{"formula": "Li2SnF6", "sg": "P-31m", "xc": "HSE06 hybrid DFT", "calculated energy gap [eV]": 7.83}
{"formula": "diamond cubic Si", "observed": "cohesive energy 450 kJ/mol, or 4.66 eV per atom (heat of vaporisation)", "xc": "the RPA on formation and cohesion (on r2SCAN's orbitals)", "RPA cohesive energy [eV atom⁻¹]": 4.46, "RPA energy of formation ΔEf [eV atom⁻¹]": 0.00}
{"formula": "AgO", "sg": "P21/c", "xc": "HSE06 hybrid DFT", "calculated direct band gap [eV]": 1.09}
{"formula": "NiGeO2", "sg": "P21/c", "xc": "r2SCAN+U", "E_f [eV atom⁻¹]": -1.16}
{"formula": "Sr6N3HBr2", "sg": "P-3m1", "xc": "r2SCAN meta-GGA", "E_f [eV atom⁻¹]": -1.26}
{"formula": "monoclinic FeO", "sg": "#15", "xc": "derived from the RPA on the spins' coupling (on r2SCAN+U's orbitals)", "EFM − E_AFM for the lowest antiparallel configuration (RPA) [meV per magnetic atom]": 22}
{"formula": "orthorhombic B4Mn2V", "sg": "#71", "case": "(001) slab", "xc": "r2SCAN meta-GGA", "γ_surf [J/m2]": 2.39}
{"formula": "cubic CaLiSb", "sg": "#216", "case": "(111) slab", "xc": "r2SCAN meta-GGA", "remark": "may be polar", "γ_surf [J/m2]": 0.56}
{"formula": "monoclinic Ni2O7V2", "sg": "#14", "xc": "r2SCAN+U", "shear elastic modulus [GPa]": 58, "Young's modulus [GPa]": 150}
{"formula": "double perovskite Ca2InO6Os", "xc": "HSE06 hybrid DFT", "calculated direct band gap [eV]": 2.42}
{"formula": "La3Ge2Si2", "sg": "C2/m", "case": "(11-2) surface", "xc": "r2SCAN meta-GGA", "γ_surf [J/m2]": 0.82}
{"formula": "tetragonal Pt2Th", "sg": "#139", "xc": "r2SCAN meta-GGA", "ρ_calc [g/cm3]": 16.35, "ΔE vs. competing phases [meV per atom]": -63, "E_coh [eV atom⁻¹]": 7.09, "D(EF) [per eV per atom]": 0.29}
{"formula": "monoclinic AgO2Pt", "sg": "#10", "xc": "r2SCAN meta-GGA", "shear elastic modulus [GPa]": 37, "Young's modulus [GPa]": 101}
{"formula": "orthorhombic LaPtSi2", "sg": "#63", "xc": "r2SCAN meta-GGA", "mean atomic volume [Å^3/atom]": 19.7}
{"formula": "cubic CoFeSiTi", "sg": "#216", "observed": "saturation moment per atom 0.3108 μB (magnetometry)", "xc": "r2SCAN meta-GGA", "net magnetization [μ_B/atom]": 0.00}
{"formula": "tetragonal NiTc", "sg": "#123", "case": "(001) slab", "xc": "r2SCAN meta-GGA", "γ_surf [J/m2]": 2.87}